{"formula": "ordered BaSe0.75Te0.25", "sg": "Pmmm, No. 47", "xc": "GGA-PBEsol", "volume [Å³/atom]": 36.8}
{"formula": "ordered Sn0.4Si0.2Ge0.4", "sg": "R3m, No. 160", "case": "P = 8 GPa", "xc": "HISS", "volume [Å³/atom]": 23.9}
{"formula": "RuPd5", "sg": "P-62m, No. 189", "case": "[11-20] axis strained uniaxially by +1.5%", "xc": "GGA-PBEsol", "volume [Å³/atom]": 14.4}
{"formula": "Ba2N2I", "sg": "C2/c, No. 15", "xc": "PET-OMat-S (machine-learned potential)", "volume [Å³/atom]": 28.2}
{"formula": "MgRh2Ga", "sg": "Fm-3m", "xc": "AM05", "volume [Å³/atom]": 13.9}
{"formula": "Ag3BiSe4", "sg": "C2/m, No. 12", "xc": "AM05", "volume [Å³/atom]": 22.5}
{"formula": "TiIrPtCo", "sg": "Pmmm, No. 47", "xc": "PET-OMat-S (machine-learned potential)", "volume [Å³/atom]": 13.8}
{"formula": "TlPbTeBr", "sg": "R3m, No. 160", "xc": "GGA-PBEsol", "volume [Å³/atom]": 34.6}
{"formula": "TaNi2Si3", "sg": "P-4m2", "xc": "SevenNet-l3i5 (machine-learned potential)", "volume [Å³/atom]": 14.1}
{"formula": "MgZn5O6", "sg": "C222, No. 21", "xc": "r²SCAN", "volume [Å³/atom]": 11.8}
{"formula": "MgZr3", "sg": "P63/mmc, No. 194", "xc": "LDA", "volume [Å³/atom]": 20.9}
{"formula": "RbGeSbI6", "sg": "P312, No. 149", "xc": "GGA-PBEsol", "volume [Å³/atom]": 45.3}
{"formula": "TiTaNi2Al4", "sg": "Pmm2, No. 25", "case": "[001] axis strained uniaxially by -2%", "xc": "HSE03+SOC", "volume [Å³/atom]": 14.2}
{"formula": "IrAu2", "sg": "I4/mmm", "xc": "GGA-PBEsol", "volume [Å³/atom]": 16.0}
{"formula": "TiZrSnS6", "sg": "Cm, No. 8", "xc": "HSE06+D3(BJ)", "volume [Å³/atom]": 20.6}
{"formula": "RuRh3Ga4", "sg": "P4/mmm", "xc": "PET-OMAD-S (machine-learned potential)", "volume [Å³/atom]": 13.3}
{"formula": "Ag2HgSnSe3S", "sg": "Cm, No. 8", "xc": "PET-OMAD-S+D3(BJ) (machine-learned potential)", "volume [Å³/atom]": 25.3}
{"formula": "Sb3GaSe4Te2", "sg": "Cm, No. 8", "xc": "rVV10", "volume [Å³/atom]": 29.6}
{"formula": "trigonal silver fulminate (AgNCO)", "case": "P = 12 GPa", "xc": "PET-OMat-S+D3(BJ) (machine-learned potential)", "volume [Å³/atom]": 12.3, "measured": "AgNCO (R-3) at ambient pressure: volume 16.27 Å³/atom (diffraction)"}
{"formula": "Ba2Ag2Cd2S5", "sg": "C2/m, No. 12", "xc": "r²SCAN", "volume [Å³/atom]": 24.7}
{"formula": "InSnI2Br", "sg": "Cm, No. 8", "xc": "HSE", "volume [Å³/atom]": 42.7}
{"formula": "antiperovskite Mg3NAs", "sg": "Pm-3m, No. 221", "case": "P = 2.5 GPa", "xc": "GGA-PBEsol", "volume [Å³/atom]": 14.5}
{"formula": "AgCu2GaO4", "sg": "I-42m, No. 121", "xc": "r²SCAN", "volume [Å³/atom]": 11.6}
{"formula": "Ca2CuO4", "sg": "I4/mmm, No. 139", "xc": "TM", "volume [Å³/atom]": 11.8}